First-principles data

- TaNbSi2C4 (space group P3m1), 2 + 2 superlattice: PET-OMAD-S (machine-learned potential) mean atomic volume 12.2 Å3/atom
- GaN₃Sc₂ (space group I4/mmm): SevenNet-0 (machine-learned potential) mean atomic volume 10.9 Å3/atom
- fcc Ir (space group Fm-3m): MACE-MPA-0 (machine-learned potential) mean atomic volume 14.3 Å3/atom [experimental value: volume = 14.15 Å³/atom (diffraction)]
- NbSi₄Ta (space group F222): DFT (PBE) mean atomic volume 14.8 Å3/atom
- CGe₂Si₂Sn (space group Imm2): DFT (PBEsol) mean atomic volume 19.0 Å3/atom
- Bi₂FeO₆Ru (space group R3), SL with (m, n) = (2, 2): DFT (PBEsol) (remark: doubtful) mean atomic volume 12.1 Å3/atom
- AlAsInSb (space group P3m1), SL with (m, n) = (1, 1): DFT (PBEsol) mean atomic volume 28.5 Å3/atom
- AlGaNP (space group Pm), 3 + 3 superlattice: MACE-MPA-0 (machine-learned potential) mean atomic volume 15.6 Å3/atom